First-principles data

We ran DFT-PBEsol on monoclinic CoPdSi2 (cobalt palladium silicide) (space group #4) (-1.2% [100] uniaxial strain) and found that its mean atomic volume is 12.2 Å³ per atom.

When rock-salt TiN (+2% (001) biaxial strain) is calculated with GFN1-xTB (tight binding), the mean atomic volume is 9.4 Å³ per atom. When unstrained TiN (Fm-3m) is measured, the volume is 9.49 Å³/atom (diffraction).

When tetragonal In2GaSb3 (indium gallium antimonide) (space group #119) is calculated with DFT (LDA), the mean atomic volume is 31.2 Å³ per atom.

When hexagonal InGaSe2 (indium gallium selenide) (space group #187) is calculated with PBE+D3(BJ), the mean atomic volume is 26.8 Å³ per atom.

We ran GFN1-xTB (tight binding) on trigonal InGaN2 (indium gallium nitride) (space group #156) (+1.5% (11-20) biaxial strain) and found that its mean atomic volume is 15.2 Å³ per atom.

When monoclinic Bi2Sb4Se2Te7 (space group #12) (+2.4% [010] uniaxial strain) is calculated with DFT (LDA), the mean atomic volume is 31.0 Å³ per atom.

We ran rev-vdW-DF2 on monoclinic Sn2Ge2SSe2Te (space group #6) (at a pressure of 3 GPa) and found that its mean atomic volume is 24.3 Å³ per atom.

When tetragonal NbP (niobium phosphide) (space group #109) (-0.75% (100) biaxial strain) is calculated with DFT-PBEsol, the mean atomic volume is 15.4 Å³ per atom.

We ran DFT-PBE on TiNbC2 (space group R-3m) and found that its mean atomic volume is 10.7 Å³ per atom.

When trigonal WMoTa2S8 (tungsten molybdenum tantalum sulfide) (space group #156) (-1% (0001) biaxial strain) is calculated with PBE+D3(BJ), the mean atomic volume is 17.8 Å³ per atom.

When hexagonal Ni8In3Bi intermetallic (space group #187) (at a pressure of 6 GPa) is calculated with DFT-PBE, the mean atomic volume is 13.9 Å³ per atom.

When monoclinic In2Sb2SeTe5 (space group #8) is calculated with PET-OMAD-S (machine-learned potential), the mean atomic volume is 29.6 Å³ per atom.

We ran DFT-PBE on A15 Nb3Sb and found that its mean atomic volume is 18.5 Å³ per atom. Experiment gives Nb3Sb (Pm-3n) a volume of 18.24 Å³/atom (diffraction).

When ZrNbF6 (space group Fm-3m) (-1% biaxial strain in the (111) plane) is calculated with SevenNet-l3i5 (machine-learned potential), the mean atomic volume is 19.0 Å³ per atom.

We ran DFT-r2SCAN on rhombohedral LiCuCl2 (lithium copper chloride) (space group #166) and found that its mean atomic volume is 16.6 Å³ per atom.

We ran DFT-PBE on Nb2Si (space group Fm-3m) and found that its mean atomic volume is 18.5 Å³ per atom.